Calculated properties

We ran PBEsol on B2 ruthenium aluminide (space group Pm-3m) and found that its volume is 13.2 Å³/atom. In experiments on RuAl (Pm-3m), the volume is 13.39 Å³/atom (diffraction). We ran r²SCAN on HfTiO$_{4}$ (hafnium titanate) (space group Cmmm) and found that its formation energy is -3.51 eV/atom. As measured, HfTiO4 (orthorhombic alpha-PbO2 type, disordered, Pbcn) has a formation enthalpy of -2034 kJ/mol (powder, 298 K, oxide-melt solution calorimetry with tabulated oxide enthalpies). We ran LDA on moschelite (HgI) (space group I4/mmm) (-0.75% uniaxial strain along [100]) and found that its mean electron effective mass is 0.15 m_e. We ran PBE on WVCO (space group P3m1) and found that its formation energy is -0.52 eV/atom. When CaMg$_{2}$Bi$_{2}$ intermetallic (space group P-3m1) (biaxially strained by +1% in the (0001) plane) is calculated with PBEsol, the lattice constant a is 4.781 Å, the lattice constant c is 7.546 Å, the density is 5.633 g/cm³, the mean distance to the nearest neighbour is 3.006 Å, the shortest distance from Mg to its first shell of neighbours is 2.936 Å and the longest distance from Mg to its first shell of neighbours is 2.969 Å. Experiment gives unstrained CaMg2Bi2 (Al2CaSi2 type, P-3m1) a = 4.73, c = 7.68 Å (X-ray diffraction) and a density of 5.8 g/cm³ (direct density measurement). When SnGeSi$_{2}$O$_{8}$ (space group C2) (biaxially strained by -1.5% in the (001) plane) is calculated with r²SCAN, the volume is 14.7 Å³/atom. We ran PBE on FeSe (space group P63/mmc) (on the lattice of MnSe) and found that its net magnetic moment is 0.00 μB/atom. When In$_{2}$PSb (space group P3m1) is calculated with r²SCAN, the density of states within about 0.2 eV of the Fermi level is 0.027 states/eV per atom. When BaSrRu$_{2}$O$_{6}$ (barium strontium ruthenium oxide) (space group Amm2) is calculated with SevenNet-0 (machine-learned potential), the shear modulus (Hill average) is 54.75 GPa and the Young's modulus (Hill average) is 144.8 GPa. We ran PBEsol on AuSb3 (space group P4/mmm) and found that its density is 8.884 g/cm³, its mean distance to the nearest neighbour is 2.768 Å, its lattice constant a is 2.998 Å, its lattice constant c is 11.69 Å and its mean distance from the Sb site to its first shell of neighbours is 2.960 Å. We ran PBEsol on Sc$_{5}$AlN$_{6}$ (scandium aluminum nitride) (space group P-3m1) and found that its volume is 10.7 Å³/atom. We ran GW (G0W0 from LDA) on Janus SnSSe (space group P3m1) (biaxially strained by -1.5% in the (0001) plane) and found that its calculated smallest direct gap is 1.738 eV.